DFT results

When Ba2BrCINP (space group Pm) (2 + 2 superlattice) is calculated with r2SCAN (remark: doubtful), the hole effective mass (harmonic mean over directions) is 2.042 m₀. We ran MEAM (force field) on CrFeNi8 (space group P4/m) (1 + 1 superlattice) and found that its GH is 81.83 GPa, its polycrystalline Young's modulus (Hill) is 213.8 GPa, its Poisson's ratio (Hill) is 0.306, its aggregate compressional wave velocity VP is 5.832 km/s, its speed of sound (shear waves, polycrystal) is 3.083 km/s and its Debye temperature derived from elastic moduli is 459.4 K. We ran LAK on CrNi3 (space group P4/mmm) (remark: doubtful: it includes the strain energy of another functional's geometry) and found that its enthalpy of formation is 0.3 eV per atom. When As2Cr (space group P6_3/mmc) is calculated with AM05, the theoretical band gap is 0.0 eV. We ran SevenNet-0+D3(BJ) (machine-learned potential) on BaBiGa (space group P3m1) (remark: doubtful: it relaxed to a cell whose proportions differ from the given one's by over 8%) and found that its C44 is 13.28 GPa, its Poisson's ratio (Hill) is 0.373, its aggregate compressional wave velocity VP is 2.520 km/s, its speed of sound (shear waves, polycrystal) is 1.133 km/s and its Debye temperature derived from elastic moduli is 118.4 K. We ran SCAN on Al2IrPt (space group Fm-3m) (1 + 1 superlattice) and found that its electronic density of states near the Fermi level (within about 0.4 eV) is 0.507 states/eV per atom. When AlGaMgSe4 (space group P222) (3 + 3 superlattice) is calculated with SCAN, the me* is 0.22 m₀. When BaCaCuLiO4 (space group Pmm2) (2 + 2 superlattice) is calculated with BEEF-vdW, the me* is 1.33 m₀. We ran r2SCAN on GeIrP (space group Pmn2_1) and found that its bulk modulus B is 185 GPa. We ran PBEsol on CaO2 (space group I4/mmm) (remark: doubtful: two programs disagree under PBEsol) and found that its hole effective mass (harmonic mean over directions) is 1.807 m₀. When a 2D sheet of At2Pb (two layers, parallel, At over a deeper At) is calculated with rev-vdW-DF2, the theoretical band gap is 1.9 eV. In experiments on Ga (Cmcm), a = 2.9, b = 8.13, c = 3.17 Å (257 K, diffraction, on the paper's own axes). In experiments on Ga (complex, Cmce), the density is 5.91 g/cm³ (298 K). We ran r2SCAN on Ga (space group Cmcm) and found that its length of lattice vector a is 2.701 Å, its lattice parameter b is 7.986 Å, its c-axis lattice parameter is 3.360 Å, its mass density is 6.389 g cm⁻³, its mean distance to the closest neighbouring atom is 2.701 Å and its mean interatomic distance between gallium and its 8 nearest neighbouring atoms is 2.779 Å. We ran PBEsol on AsBiInP (space group R3m) (1 + 1 superlattice) and found that its mass density is 7.607 g cm⁻³, its mean distance to the closest neighbouring atom is 2.791 Å, its length of lattice vector a is 3.943 Å, its c-axis lattice parameter is 20.90 Å, its mean interatomic distance between arsenic and its 6 nearest neighbouring atoms is 2.922 Å and its mean interatomic distance between phosphorus and its 6 nearest neighbouring atoms is 2.821 Å. We ran PBEsol on CoNiW8 (space group P4/n) (2 + 2 superlattice) and found that its theoretical band gap is 0.0 eV. We ran MACE-MPA-0 (machine-learned potential) on Rh8CuNi (space group P4/nmm) (2 + 2 superlattice) and found that its mean atomic volume is 14 A^3/atom. When Br2ILa (space group P2_1/m) is calculated with r2SCAN, the enthalpy of formation is -2.3 eV per atom. We ran WC on O4RuW (space group Cmmm) (1 + 1 superlattice) and found that its bulk modulus B is 283 GPa. We ran LDA on MnMo2O8Zn (space group P2) (1 + 1 superlattice) and found that its theoretical band gap is 0.4 eV. We ran PBEsol on Mn4Al2InGa (space group P4/mmm) (1 + 1 superlattice) and found that its enthalpy of formation is -0.1 eV per atom. When Al3MoRh2 (space group P4/mmm) is calculated with PBEsol, the magnetic moment is 0.1 μB/atom. When YAuO2 (space group P63/mmc) is calculated with MACE-MPA-0 (machine-learned potential), the enthalpy of formation is -2.4 eV per atom. When BaPbTi2O6 (space group P4mm) (1 + 1 superlattice) is calculated with r2SCAN, the median of the optical transition energies is 6.362 eV. We ran PBEsol+D3(BJ) on ordered Ba0.25Sr0.75InAs0.5P0.5 (space group I4mm) (1 + 1 superlattice) and found that its electronic density of states near the Fermi level (within about 0.4 eV) is 0.315 states/eV per atom. We ran LDA on Fe3Ir4Cu (space group P4/mmm) (remark: not the ground state) and found that its magnetic moment is 0.7 μB/atom. When SbTaZr2 (space group P4/mmm) is calculated with r2SCAN, the theoretical band gap is 0.0 eV. Measurements on InP (F-43m) find a shear modulus of 33 GPa and a Young's modulus of 95 GPa (polycrystal). Measurements on InP (zincblende, F-43m) find a Poisson's ratio of 0.369 (single crystal, 300 K, stress and transverse strain within {111} plane, from measured elastic constants, ultrasonic wave velocities). When rocksalt InP (space group Fm-3m) is calculated with MACE-MPA-0 (machine-learned potential), the GH is 36.62 GPa, the polycrystalline Young's modulus (Hill) is 95.52 GPa, the C11 is 146.0 GPa, the C12 is 49.01 GPa, the C44 is 30.30 GPa and the Poisson's ratio (Hill) is 0.304. When B2Ru (Pmmn) is measured, the band gap is 0 eV (orthorhombic layered, puckered boron honeycomb, metallic, no gap). We ran TM on orthorhombic B2Ru and found that its theoretical band gap is 0.0 eV. When HfInMgZr (space group Pmma) (1 + 1 superlattice) is calculated with PBEsol, the enthalpy of formation is -0.2 eV per atom. When Ba2Ag2BiSb (space group P-3m1) (2 + 2 superlattice) is calculated with PET-MAD-S 1.6 (machine-learned potential), the mean atomic volume is 33 A^3/atom. When Ba4GeP (space group P4/mmm) is calculated with PBEsol, the C33 is 54.88 GPa, the C44 is 5.58 GPa, the Poisson's ratio (Hill) is 0.338, the aggregate compressional wave velocity VP is 2.924 km/s, the speed of sound (shear waves, polycrystal) is 1.448 km/s and the Debye temperature derived from elastic moduli is 143.7 K. When Zr2TiSnS2Se6 (space group Cm) (1 + 1 superlattice) is calculated with r2SCAN, the theoretical band gap is 0.2 eV. We ran LDA on AuPdPtTi (space group I-4m2) and found that its electronic density of states near the Fermi level (within about 0.4 eV) is 0.477 states/eV per atom.